Computed values

According to r2SCAN+rVV10, hafnium oxysulfide in P213 has an E_form of -2.85 eV atom⁻¹.

According to r2SCAN+rVV10, LaRhGe2 in Cmcm has an E_form of -0.94 eV atom⁻¹.

According to r2SCAN+rVV10, In2AlSb3 in Imm2 has an E_form of -0.21 eV atom⁻¹.

At the r²SCAN level, Pd5Au2Sn in I4/mmm shows an E_form of -0.32 eV atom⁻¹.

At the r2SCAN+rVV10 level, SrMg5P4 in P-3m1 shows an E_form of -0.96 eV atom⁻¹.

At the r2SCAN+U level, CuMn2(PO4)2 in P21/c shows an E_form of -2.20 eV atom⁻¹.

When HfGa3 (I4/mmm) is measured, the formation enthalpy is -0.4394 eV/atom (298 K, direct synthesis calorimetry). At the r²SCAN level, D022 HfGa3 in I4/mmm shows an E_form of -0.41 eV atom⁻¹.

Experiment gives FeTiO3 (trigonal, R-3) a formation enthalpy of -2.56 eV/atom (298 K). At the r2SCAN+U level, perovskite FeTiO3 in Pnma shows an E_form of -2.53 eV atom⁻¹.

At the r2SCAN+rVV10 level, Cs2CdSnTe4 in I-42m shows an E_form of -0.82 eV atom⁻¹.

At the r2SCAN+U level, columbite-type NiV2O6 in Pbcn shows an E_form of -2.10 eV atom⁻¹.

According to r²SCAN, half-Heusler MnNiSb has an E_form of -0.38 eV atom⁻¹.

At the r2SCAN+U level, KLiFe2Si4O12 in C2 shows an E_form of -2.63 eV atom⁻¹.

According to r2SCAN+rVV10, HgCdTe2 in R3m has an E_form of -0.34 eV atom⁻¹.

According to r2SCAN+rVV10, Sr2Ca2Sb2O in I4/mmm has an E_form of -1.92 eV atom⁻¹.

According to r²SCAN, NdCr4Al8 in I4/mmm has an E_form of -0.30 eV atom⁻¹.

At the r²SCAN level, Hf2ZnB2 in Cmmm shows an E_form of -0.75 eV atom⁻¹.